Simulation summary

According to DFT-r2SCAN, lanthanum mercury nitride (La3HgN) (No. 221) (under 1 GPa) has a calculated band-gap energy of 0.00 eV. According to HSE03, indium copper oxide (InCuO) (No. 95) (remark: doubtful: the step to a band edge, which was taken from another method's bands, may not hold here) has a calculated band-gap energy of 0.00 eV. According to DFT-PBEsol, lead germanide (PbGe4) (No. 119) (+2.4% (001) biaxial strain) has a calculated band-gap energy of 0.00 eV. At the DFT-PBEsol level, potassium yttrium iridium oxide (KYIrO4) (No. 107) shows a calculated band-gap energy of 0.00 eV. According to GFN1-xTB (tight binding), molybdenum tin sulfide (Mo3SnS8) (No. 25) (+2.4% (010) biaxial strain) (remark: doubtful: it relaxed to a cell whose proportions differ from the given one's by over 8%) has a calculated band-gap energy of 0.00 eV. At the HSE06@PBE level, InSbTe3 (No. 9) shows a calculated band-gap energy of 1.08 eV. At the DFT-PBE level, ZrMoS2 (Pmm2) shows a calculated band-gap energy of 0.00 eV. According to DFT-PBEsol, Ti2CN (No. 59) (uniaxially strained by +1.6% along [010]) has a calculated band-gap energy of 0.00 eV. According to PBE0@PBE, Cs2AgSbBr6 (cesium silver antimony bromide) (No. 225) (constrained to the Cs2AgSbI6 lattice) has a calculated band-gap energy of 2.69 eV. As measured, unstrained Cs2AgSbBr6 (double perovskite, Fm-3m) has a band gap of 1.64 eV (indirect). At the HSE06@PBE level, sodium ruthenium iridium oxide (Na4RuIrO6) (No. 5) (uniaxially strained by +1.5% along [100]) shows a calculated band-gap energy of 0.93 eV. At the DFT-PBEsol level, intermetallic Ag3Au3Sn2 (No. 160) shows a calculated band-gap energy of 0.00 eV. At the revPBE level, spinel cadmium chromium selenide (No. 227) shows a calculated band-gap energy of 0.47 eV. Measurements on it find a band gap of 1.3 eV (300 K). At the GW (G0W0@PBE) level, Na3PS4 (sodium thiophosphate) (No. 217) shows a calculated band-gap energy of 3.95 eV. Experimentally, Na3PS4 (P-421c) has a band gap of 4.05 eV (powder, UV-vis diffuse reflectance). At the TPSS level, rock-salt VN (Fm-3m) shows a calculated band-gap energy of 0.00 eV. As measured, it has a band gap of 0 eV (NaCl type, a metal, no gap). According to HSE06@PBE, Pb2ZrSnO6 (Amm2) has a calculated band-gap energy of 3.63 eV. According to DFT-PBE, cubic perovskite lead titanate has a calculated band-gap energy of 1.66 eV. According to DFT-PBE, tin iron niobium oxide (Sn2FeNbO6) (No. 123) (under 6 GPa) has a calculated band-gap energy of 0.00 eV. According to DFT-PBE, scandium gallium nitride (ScGaN2) (No. 160) has a calculated band-gap energy of 2.01 eV. According to DFT-PBEsol, Nd2CuO4-type La2PdO4 has a calculated band-gap energy of 0.00 eV. According to PBE0@PBE, rubidium tantalum niobium oxide (Rb2TaNbO6) (No. 6) (constrained to the K2TaNbO6 lattice) has a calculated band-gap energy of 4.47 eV. According to DFT-PBE, KSbSe2 (No. 13) (uniaxially strained by +4.5% along [001]) has a calculated band-gap energy of 1.17 eV. According to DFT-r2SCAN, hafnium zirconium titanium oxide (HfZr2TiO8) (No. 8) (uniaxially strained by -3.6% along [100]) has a calculated band-gap energy of 3.25 eV. According to GW (G0W0@PBEsol), rutile hafnium oxide has a calculated band-gap energy of 5.61 eV. In experiments on HfO2 (monoclinic, P21/c), the band gap is 5.7 eV. At the GW (G0W0@PBE) level, NaSrIn3P4 (P-43m) shows a calculated band-gap energy of 0.74 eV. According to DFT-PBEsol, O3-NaRhO2 (under biaxial strain of +1.5% in the (0001) plane, other dimensions fixed) has a calculated band-gap energy of 1.07 eV. As measured, unstrained NaRhO2 (R-3m) has a band gap of 1.8 eV (298 K, UV-vis diffuse reflectance). At the DFT-HSE06 level, BeSc2P2Te (P-6m2) shows a calculated band-gap energy of 1.14 eV. At the DFT-PBEsol level, TaNF (No. 65) shows a calculated band-gap energy of 0.00 eV. According to DFT-PBEsol, MnFe2 (C2/m) (-2.25% uniaxial strain along [100], other dimensions held) (remark: doubtful) has a calculated band-gap energy of 0.00 eV. At the HSEsol level, a two-dimensional crystal of silver bismuth chloride (AgBiCl4) shows a calculated band-gap energy of 2.89 eV. At the HSE06@PBE level, hafnium tin oxide (HfSn3O8) (No. 111) (under 2 GPa) shows a calculated band-gap energy of 3.46 eV. At the DFT (LDA) level, ruthenium tungsten oxide (RuWO5) (No. 51) shows a calculated band-gap energy of 0.00 eV. According to DFT (LDA), calcium iridium oxide (Ca2Ir2O5) (No. 55) has a calculated band-gap energy of 0.00 eV.